RbAgCu2H4 (F-43m) by SCAN (remark: doubtful: the gap is so narrow that the bands may be crossed or inverted) => calculated electronic band gap 0.1 eV
alpha-Li3N, +1% biaxial strain in the (0001) plane by GW (G0W0@PBE) => calculated electronic band gap 1.8 eV [experiment: unstrained Li3N (P6/mmm): band gap 2.2 eV (300 K)]
Sr2RhPt3Si4 (P-4m2) by hybrid DFT (HSE06) => calculated electronic band gap 0.0 eV
TiMoCN (No. 160), at 9 GPa by DFT (r2SCAN) => calculated electronic band gap 0.0 eV
Fe3Au8 (No. 12), spins ferromagnetic by DFT (r2SCAN) => calculated electronic band gap 0.0 eV
anti-ReO3 Cu3N, +1.8% shear strain between [001] and [110] by M06 => calculated electronic band gap 1.8 eV [experiment: unstrained Cu3N (anti-ReO3, Pm-3m): optical gap 1.92 eV (UV-vis absorption)]
CS2 (No. 62) by HSE06+D3 => calculated electronic band gap 4.2 eV
C7H8O2Te (P-1), +0.75% uniaxial strain along [010] by HSE06+D3 => calculated electronic band gap 3.0 eV
ZrWV2C4 (No. 12) by hybrid DFT (HSE06) => calculated electronic band gap 0.0 eV
WS3 (No. 60), at 1 GPa by TM => calculated electronic band gap 0.8 eV
NbGaO2 (No. 166) by r²SCAN+rVV10 => calculated electronic band gap 0.0 eV
RuC (No. 71) by optB88-vdW => calculated electronic band gap 0.0 eV
FePt (No. 166) by rMS-RPBEl => calculated electronic band gap 0.0 eV [experiment: FePt (P4/mmm): band gap 0 eV (metallic, no gap)]
CSe2 (Pnma), at 4 GPa by B1WC => calculated electronic band gap 2.1 eV
Hf4Pt2In5 (P2/m), -2.25% biaxial strain in the (001) plane, other dimensions held by DFT (r2SCAN) => calculated electronic band gap 0.0 eV
C40H60N2O6 (No. 2), at 2 GPa by DFT (LDA) => calculated electronic band gap 1.2 eV [experiment: C40H60N2O6 (P-1): optical gap 1.91 eV (film, optical absorption)]